Calculated properties

formula  space group  system  functional  ΔEf [eV/atom]  measured
NaTiO(AsO4)  P21/c  -  r²SCAN+rVV10  -2.36  -
C3As4  P-43m  -  r2SCAN  0.87  -
Ca3Cr2LaO12Ti2  P1  -  r²SCAN+U  -3.18  -
NiAs-type PtSn  -  -  PBEsol  -0.59  formation enthalpy -117 kJ/mol, or -0.607 eV per atom (give or take 0.022, at 298 K, by direct calorimetry)
Ta5Mo2  C2/m  -  r2SCAN  -0.14  -
copper bismuthate  P4/ncc  -  r²SCAN+U  -1.24  -
BeP4Si2Zn  I-4  -  HSE06  -0.41  -
InIrO4  P2_1/c  -  r²SCAN+rVV10  -1.27  -
Nb4Ru  R-3m  -  r2SCAN  -0.20  -
zinc-blende gallium(III) nitride  -  -  HSE06  -0.55  GaN (P63mc): formation enthalpy -100 kJ/mol
ZnO  P42/mmc  -  r2SCAN  -1.29  ZnO (P63mc): formation enthalpy -83.17 kcal/mol (powder, 298 K, inactive, BET 0.5 m2/g)
Ag3Pd6Sb  C2/m  -  r2SCAN  -0.21  -
Ba17Ca9O27Sn  P3m1  -  PBE0  -2.60  -
GePtS  Pca2_1  -  HSE06  -0.71  -
Ru2Sn3  I-42m  -  r2SCAN  0.03  -
Pt2Zn11  I-43m  spin-unpolarized  r2SCAN  -0.31  -
Mg4O5V  R-3m  -  r2SCAN  -2.82  -
Cu3O6Pb  C2/m  -  r2SCAN  -0.63  -
wurtz-stannite CdGeLi2S4  -  -  r2SCAN  -1.00  -
BeLa3S7Sc  P6_3  -  HSE06  -2.13  -
Li2S3Te  P2_1/c  -  r2SCAN  -0.80  -
LaMnO6Sb  P312  -  r²SCAN+U  -2.44  -
hexagonal caesium cadmium bromide  -  -  r²SCAN+rVV10  -1.50  formation enthalpy -743 kJ/mol, or -1.54 eV/atom (powder, 298.1 K, solution calorimetry)
Er2GeS  I4_1/amd  -  r2SCAN  -1.71  -